Q: What does MACE-MPA-0 (machine-learned potential) give for Sc2O3 (scandia) (No. 167)?
A: The elastic constant C44 is 84.86 GPa, the Poisson's ratio (Hill average) is 0.282, the longitudinal speed of sound in a polycrystal is 8.461 km/s, the transverse speed of sound in a polycrystal is 4.661 km/s and the elastic Debye temperature is 676.4 K.
Experiment gives Sc2O3 (Ia-3) a Poisson's ratio of 0.288 (polycrystal, 99.8% dense, ultrasonic pulse-echo), a longitudinal speed of sound of 8.8 km/s (at room temperature, by ultrasonic pulse-echo, on a polycrystal) and a transverse speed of sound of 4.801 km/s (polycrystal, 99.8% dense, ultrasonic pulse-echo).

Q: What does PET-OMat-S (machine-learned potential) give for ordered ZnSe0.75Te0.25 (No. 156)?
A: The elastic constant C44 is 20.02 GPa and the Poisson's ratio (Hill average) is 0.296.

Task: estimate the EAM (force field) result for NiCo3Fe4 (No. 123).
Answer: elastic constant C44 122.3 GPa

Task: estimate the MACE-MPA-0 (machine-learned potential) result for CoMoB (No. 189).
Answer: elastic constant C44 188.5 GPa, highest zone-centre vibration of the computed cell 540.1 cm⁻¹, Poisson's ratio (Hill average) 0.325, longitudinal speed of sound in a polycrystal 7.579 km/s, transverse speed of sound in a polycrystal 3.863 km/s and elastic Debye temperature 594.2 K

Task: estimate the SevenNet-l3i5+D3(BJ) (machine-learned potential) result for ZnZrO3 (R3c).
Answer: elastic constant C44 58.13 GPa

Task: estimate the SevenNet-0+D3(BJ) (machine-learned potential) result for GaTlZnO4 (No. 160).
Answer: elastic constant C44 43.96 GPa

Task: estimate the PET-OMat-S+D3(BJ) (machine-learned potential) result for PbCdTe2 (R3m).
Answer: elastic constant C44 5.09 GPa

Q: What does DFT-r2SCAN give for GaScO3 (No. 161)?
A: The elastic constant C44 is 79.39 GPa, the Poisson's ratio (Hill average) is 0.312, the longitudinal speed of sound in a polycrystal is 7.743 km/s, the transverse speed of sound in a polycrystal is 4.050 km/s and the elastic Debye temperature is 614.0 K.

Q: What does PET-OMAD-S (machine-learned potential) give for In (indium) (No. 139) (remark: doubtful)?
A: The elastic constant C44 is 13.24 GPa, the Poisson's ratio (Hill average) is 0.436, the longitudinal speed of sound in a polycrystal is 2.574 km/s, the transverse speed of sound in a polycrystal is 0.865 km/s and the elastic Debye temperature is 99.42 K.
As measured, In (I4/mmm) has a C44 of 6.55 GPa (single crystal, 293 K), a Poisson's ratio of 0.455 (A6 (tetragonal)), a longitudinal speed of sound of 2460 m/s, or 2.46 km/s (tetragonal, 293 K), a transverse speed of sound of 710 m/s (A6 (tetragonal)) and a Debye temperature of 109 K (tetragonal).

Task: estimate the Stillinger-Weber (force field) result for CdZn4S5 (R3m).
Answer: elastic constant C44 24.88 GPa

Task: estimate the MACE-MPA-0 (machine-learned potential) result for VNb4TaN6 (No. 174).
Answer: elastic constant C44 72.23 GPa, highest zone-centre vibration of the computed cell 573.9 cm⁻¹, energy of mixing from Ta5VN6 and Nb5VN6 in the P-6 structure -4.053 meV/atom, Poisson's ratio (Hill average) 0.359, longitudinal speed of sound in a polycrystal 6.648 km/s and transverse speed of sound in a polycrystal 3.120 km/s

Task: estimate the MACE-MPA-0 (machine-learned potential) result for KYCdN2 (P-4m2).
Answer: elastic constant C44 5.36 GPa and Poisson's ratio (Hill average) 0.307

Q: What does DFT-PBEsol give for ordered PbZr0.5Ti0.5O3 (No. 123)?
A: The elastic constant C44 is 78.06 GPa, the Poisson's ratio (Hill average) is 0.286, the longitudinal speed of sound in a polycrystal is 6.024 km/s, the transverse speed of sound in a polycrystal is 3.300 km/s and the elastic Debye temperature is 464.4 K.

Q: What does DFT-PBE give for chalcopyrite BeSiAs2?
A: The elastic constant C44 is 69.85 GPa, the Poisson's ratio (Hill average) is 0.200, the longitudinal speed of sound in a polycrystal is 6.186 km/s, the transverse speed of sound in a polycrystal is 3.790 km/s and the elastic Debye temperature is 463.9 K.

Task: estimate the PET-MAD-S 1.6 (machine-learned potential) result for AlNbTiC (No. 186).
Answer: elastic constant C44 137.2 GPa, Poisson's ratio (Hill average) 0.197, longitudinal speed of sound in a polycrystal 7.674 km/s, transverse speed of sound in a polycrystal 4.712 km/s and elastic Debye temperature 640.8 K

Task: estimate the MACE-MPA-0 (machine-learned potential) result for CaGeSi (No. 160).
Answer: elastic constant C44 40.08 GPa, Poisson's ratio (Hill average) 0.240, longitudinal speed of sound in a polycrystal 5.903 km/s, transverse speed of sound in a polycrystal 3.451 km/s and elastic Debye temperature 402.1 K

Q: What does EAM (force field) give for Ni9PtFe2 (No. 164)?
A: The elastic constant C44 is 63.38 GPa.

Q: What does DFT-PBEsol give for ordered In0.5GaAl0.5O3 (No. 146)?
A: The elastic constant C44 is 77.91 GPa, the highest zone-centre vibration of the computed cell is 662.8 cm⁻¹, the energy of mixing from In3AlO6 and Ga3AlO6 in the R3 structure is 16.48 meV/atom, the Poisson's ratio (Hill average) is 0.309, the longitudinal speed of sound in a polycrystal is 7.246 km/s and the transverse speed of sound in a polycrystal is 3.809 km/s.

Q: What does rigid-ion Morse (force field) give for anatase-type zirconium dioxide (No. 141)?
A: The elastic constant C44 is 32.30 GPa, the Poisson's ratio (Hill average) is 0.346, the longitudinal speed of sound in a polycrystal is 7.829 km/s, the transverse speed of sound in a polycrystal is 3.801 km/s and the elastic Debye temperature is 524.5 K.
As measured, ZrO2 (phase not stated) has a Poisson's ratio of 0.3 (engineering ceramic), a longitudinal speed of sound of 7020 m/s (ceramic, sample density 5.70 g/cm3) and a transverse speed of sound of 3660 m/s (ceramic, sample density 5.70 g/cm3).

Task: estimate the DFT-PBE result for AlAuLaMg (No. 216).
Answer: elastic constant C44 18.81 GPa, Poisson's ratio (Hill average) 0.378, longitudinal speed of sound in a polycrystal 3.482 km/s, transverse speed of sound in a polycrystal 1.542 km/s and elastic Debye temperature 181.4 K

Q: What does PET-MAD-S 1.6 (machine-learned potential) give for ordered In0.8Al0.2As (No. 160)?
A: The elastic constant C44 is 23.63 GPa, the Poisson's ratio (Hill average) is 0.300 and the Vickers hardness (empirical estimate) is 4.067 GPa.

Q: What does MACE-MPA-0 (machine-learned potential) give for ordered Sn0.2Si0.8C (No. 160)?
A: The elastic constant C44 is 100.6 GPa.

Task: estimate the MACE-MPA-0 (machine-learned potential) result for SnSi2Ge3 (No. 156).
Answer: elastic constant C44 27.07 GPa

Task: estimate the PET-OMAD-S (machine-learned potential) result for SrMgSe2 (P4/mmm).
Answer: elastic constant C44 22.70 GPa, Poisson's ratio (Hill average) 0.256, longitudinal speed of sound in a polycrystal 4.652 km/s, transverse speed of sound in a polycrystal 2.666 km/s and elastic Debye temperature 298.8 K

Q: What does DFT-PBE give for CdCs2Cl2F2 (No. 139)?
A: The elastic constant C44 is 5.77 GPa, the Poisson's ratio (Hill average) is 0.333, the longitudinal speed of sound in a polycrystal is 2.853 km/s, the transverse speed of sound in a polycrystal is 1.427 km/s, the elastic Debye temperature is 152.4 K and the highest zone-centre vibration of the computed cell is 342.9 cm⁻¹.

Task: estimate the DFT-r2SCAN result for ferroelectric LiNbO3 (R3c).
Answer: elastic constant C44 58.85 GPa, Poisson's ratio (Hill average) 0.260, longitudinal speed of sound in a polycrystal 6.664 km/s, transverse speed of sound in a polycrystal 3.797 km/s and elastic Debye temperature 572.4 K
Measurements on it find a C44 of 59.5 GPa (single crystal, constant electric field), a Poisson's ratio of 0.25, a longitudinal speed of sound of 6570 m/s, a transverse speed of sound of 3600 m/s (single crystal, quasi-shear wave, about 5 deg from Z axis in Y-Z plane) and a Debye temperature of 503 K.

Task: estimate the optB88-vdW result for Y4Sb2S3 (P-6m2) (remark: doubtful: differences from other cells or methods may come from unequal k-meshes, smearings or other settings).
Answer: elastic constant C44 36.68 GPa, Poisson's ratio (Hill average) 0.287, longitudinal speed of sound in a polycrystal 4.774 km/s, transverse speed of sound in a polycrystal 2.610 km/s and elastic Debye temperature 286.6 K

Q: What does PET-MAD-S 1.6 (machine-learned potential) give for MgGeN2 (magnesium germanium nitride) (No. 156)?
A: The elastic constant C44 is 66.20 GPa, the Poisson's ratio (Hill average) is 0.246, the longitudinal speed of sound in a polycrystal is 7.566 km/s, the transverse speed of sound in a polycrystal is 4.393 km/s and the elastic Debye temperature is 634.6 K.

Q: What does PET-MAD-S 1.6 (machine-learned potential) give for VTaNa2O6 (No. 146)?
A: The elastic constant C44 is 30.01 GPa and the highest zone-centre vibration of the computed cell is 918.5 cm⁻¹.

Task: estimate the RPBE result for BeGeAs2 (No. 160) (remark: doubtful).
Answer: elastic constant C44 42.00 GPa

Q: What does SevenNet-0+D3(BJ) (machine-learned potential) give for ordered W0.5Mo0.5SSe (No. 187)?
A: The elastic constant C44 is 9.64 GPa and the Poisson's ratio (Hill average) is 0.332.

Task: estimate the PET-MAD-S 1.6 (machine-learned potential) result for WVN2 (No. 187).
Answer: elastic constant C44 158.7 GPa, Poisson's ratio (Hill average) 0.255, longitudinal speed of sound in a polycrystal 6.851 km/s, transverse speed of sound in a polycrystal 3.930 km/s and elastic Debye temperature 615.8 K